ordered CsI0.5Br0.5 (R-3m) / DFT (r2SCAN) / static εr: 5.1
Li2PbTa2O7 (I4/mmm) / MACE-MPA-0 (machine-learned potential) (remark: without LO-TO splitting) / maximum zone-center phonon frequency (no LO-TO splitting): 758 cm-1
ordered Mg0.75Zn0.25O (Pm-3m) / DFT-PBE / volume per atom: 9.8 A^3/atom
SnWS4 (P3m1) / rev-vdW-DF2 / volume per atom: 20.5 A^3/atom
ordered Ge0.5Si0.5O2 (P6_3) / DFT-PBE / harmonic mean of the directional hole effective masses: 2.104 m_e
Sc2O3 (R-3c), uniaxial [0001] strain of +1% / DFT-PBEsol / strain energy: 0.649 meV atom⁻¹ / uniaxial stress (tension positive): 1.997 GPa
RuNbO4 (Cmmm) / DFT-PBE / volume per atom: 11.4 A^3/atom
Ba4HfZrTi2O12 (Amm2), -1% biaxial strain in the (100) plane / DFT-PBE / calculated band gap: 2.43 eV
HfSnO4 (Cmmm), biaxial ε∥ = +0.5%, (001) plane / DFT-PBE / strain energy: 0.525 meV atom⁻¹ / mean in-plane normal stress in the tension-positive convention: 1.605 GPa
FeI3O9 (P6_3) / DFT-PBE (remark: not the ground state) / maximum atom-resolved spin moment: 3.923 Bohr magnetons; vs experiment: ordered moment = 4.08 μB (for Fe, 1.6 K, neutron powder diffraction)
Ba2ZrSnO6 (P4/mmm), +3% uniaxial strain along [001] / DFT (r2SCAN) / calculated minimum vertical band gap: 3.043 eV; vs experiment: unstrained BaZr0.5Sn0.5O3 (alloy, Pm-3m): band gap = 4.2 eV (UV-vis diffuse reflectance at room temperature)
ordered In0.5Ga0.5As0.5Sb0.5 (Cm), biaxial ε∥ = +2%, (010) plane / DFT-PBEsol / volume per atom: 29.5 A^3/atom